Computed values

Task: estimate the DFT-PBE result for LaBiFe2O6 (R3, No. 146) (-3% biaxial strain in the (11-20) plane).
Answer: volume per atom 12.1 Å³/atom

Task: estimate the DFT (LDA) result for B2 YRh (Pm-3m, No. 221) (-1.5% uniaxial strain along [001]).
Answer: volume per atom 18.9 Å³/atom
Measurements on unstrained YRh (Pm-3m) find a volume of 19.77 Å³/atom (diffraction).

Task: estimate the PET-OMAD-S (machine-learned potential) result for Si3GeSn2 (Imm2, No. 44) (+1% biaxial strain in the (001) plane).
Answer: volume per atom 25.1 Å³/atom

Task: estimate the PET-MAD-S 1.6 (machine-learned potential) result for Cd2PCl (P3m1, No. 156).
Answer: volume per atom 27.8 Å³/atom

Q: What does PET-OMAD-S (machine-learned potential) give for 2H-silicon carbide (+1.6% biaxial strain in the (10-10) plane)?
A: The volume per atom is 10.6 Å³/atom.
Measurements on unstrained SiC (P63mc) find a volume of 10.34 Å³/atom (diffraction).

Q: What does DFT (LDA) give for cubic hafnia?
A: The volume per atom is 10.4 Å³/atom.
In the lab, it shows a volume of 11.15 Å³/atom (diffraction).

Task: estimate the MACE-MPA-0 (machine-learned potential) result for RuNbO4 (Cmmm, No. 65) (-0.8% uniaxial strain along [100]).
Answer: volume per atom 11.6 Å³/atom

Task: estimate the PET-MAD-S 1.6 (machine-learned potential) result for KRbCd2O3 (R-3m, No. 166) (at 1 GPa).
Answer: volume per atom 24.9 Å³/atom

Task: estimate the PW91 result for ordered InP0.6As0.4 (R3m, No. 160) (at 1.5 GPa).
Answer: volume per atom 27.4 Å³/atom

Task: estimate the revPBE result for ordered PtIrGe0.5Si1.5 (Pm, No. 6).
Answer: volume per atom 15.4 Å³/atom

Task: estimate the PBE+D3(BJ) result for WTiMo2Te8 (Pm, No. 6) (+1.5% biaxial strain in the (010) plane).
Answer: volume per atom 24.7 Å³/atom

Task: estimate the DFT-PBE result for A15 Cr3Ir (remark: doubtful).
Answer: volume per atom 12.5 Å³/atom
Measurements on Cr3Ir (Pm-3n) find a volume of 12.85 Å³/atom (diffraction).

Q: What does rigid-ion Morse (force field) give for ordered Ba0.5Sr0.5TiO3 (P4/mmm, No. 123) (+3.6% biaxial strain in the (110) plane)?
A: The volume per atom is 12.9 Å³/atom.

Q: What does GFN1-xTB (tight binding) give for CoNi2Si6 (P-3m1, No. 164) (-3% biaxial strain in the (0001) plane) (remark: doubtful: it relaxed to a cell whose proportions differ from the given one's by over 8%)?
A: The volume per atom is 15.8 Å³/atom.

Task: estimate the rigid-ion Morse (force field) result for tetragonal SrTiO3 (I4/mcm) (-2.4% biaxial strain in the (001) plane) (remark: doubtful).
Answer: volume per atom 11.8 Å³/atom
Experimentally, unstrained SrTiO3 (I4/mcm) has a volume of 11.84 Å³/atom (diffraction).

Task: estimate the DFT-PBEsol result for ordered Mg0.6Zn0.4S (C2/m, No. 12).
Answer: volume per atom 16.8 Å³/atom

Q: What does DFT-r2SCAN give for VTaCSi (R3m, No. 160)?
A: The volume per atom is 12.8 Å³/atom.

Task: estimate the DFT-PBEsol result for Nb3VC2N2 (Cm, No. 8).
Answer: volume per atom 10.4 Å³/atom

Task: estimate the PET-OMat-S (machine-learned potential) result for Ti2CuAl (Cmmm, No. 65) (+1.2% uniaxial strain along [100]).
Answer: volume per atom 15.3 Å³/atom

Q: What does DFT-PBE give for KLaTi2O6 (I-42m, No. 121) (+0.8% biaxial strain in the (001) plane)?
A: The volume per atom is 12.3 Å³/atom.

Task: estimate the MACE-MPA-0 (machine-learned potential) result for InAlO3 (Cm, No. 8) (-3% biaxial strain in the (001) plane).
Answer: volume per atom 11.2 Å³/atom

Q: What does DFT-PBE give for Pb4SnS5 (I4/mmm, No. 139)?
A: The volume per atom is 26.7 Å³/atom.

Task: estimate the PBE+D3(BJ) result for GaSbI (P-3m1).
Answer: volume per atom 28.9 Å³/atom

Task: estimate the revPBE+D3(BJ) result for BaNaAgSnSe4 (C2, No. 5) (at 4 GPa).
Answer: volume per atom 24.8 Å³/atom